Simulation summary

- NaLiZrF6 in P312: r2SCAN meta-GGA (remark: doubtful) hole mass (harmonic mean over directions) 6.703 m_e
- UIr in P2_1/c, +1.5% uniaxial strain along [010]: GGA-PBEsol density of states within about 0.4 eV of the Fermi level 2.456 states/eV per atom, spin polarisation near the Fermi level 42.66 %, largest spin moment on one atom 1.187 μB, energy relative to the unstrained cell 0.730 meV/atom, uniaxial stress, positive in tension 0.883 GPa; vs observed: unstrained UIr (P21/c): ordered moment 0.6 μB (for U)
- L12 Fe3Al in Pm-3m: DFT-LDA density of states within about 0.2 eV of the Fermi level 0.922 states/eV per atom, spin polarisation near the Fermi level -4.34 %, largest spin moment on one atom 2.114 μB; vs observed: Fe3Al (bcc, CsCl superlattice): ordered moment 2.14 μB (for Fe, Fe II site)
- Cu2TiSe2Te in Imm2, -1.5% biaxial strain in the (001) plane: GGA-PBEsol volume 22.6 Å³/atom
- CoSeCl in C2/m: rVV10 volume 19.3 Å³/atom
- Mg3Pt2Al4 in C2/m: BEEF-vdW energy of formation -0.54 eV/atom
- NbAg2 in P6/mmm: MACE-MPA-0 (machine-learned potential) energy of formation 0.28 eV/atom
- K4LiCuAsBi in Cm: HSE06 hybrid DFT density 3.255 g/cm³, mean distance to the nearest neighbour 2.946 Å, lattice constant a 8.154 Å, lattice constant b 10.41 Å, lattice constant c 6.142 Å, β of the conventional cell 91.97 °